Computed values

We ran PBEsol on Zn6ScMg2 (space group P6/mmm) and found that its bulk modulus K is 72 GPa. We ran PET-OMAD-S (machine-learned potential) on WC-type MoN and found that its bulk modulus K is 326 GPa. Experiment gives MoN (hexagonal delta, P63mc) a bulk modulus of 335 GPa (powder, synchrotron XRD in diamond-anvil cell). When KGaTe2 (space group I4/mcm) is calculated with PET-MAD-S 1.6 (machine-learned potential), the bulk modulus K is 21 GPa. When Cu2SiSe3 (space group Imm2) is calculated with PET-OMat-S (machine-learned potential), the bulk modulus K is 64 GPa. We ran PET-OMat-S (machine-learned potential) on TiAu2Al (space group P63/mmc) and found that its bulk modulus K is 133 GPa. We ran MACE-MPA-0 (machine-learned potential) on Bi2CaBa4O2 (space group P4/mmm) and found that its bulk modulus K is 36 GPa. When Pb4MgTe2S2Se (space group C2/m) is calculated with PBEsol, the bulk modulus K is 50 GPa. When Zn3BeSeTe2S (space group Pmm2) is calculated with PET-MAD-S 1.6+D3(BJ) (machine-learned potential), the bulk modulus K is 61 GPa.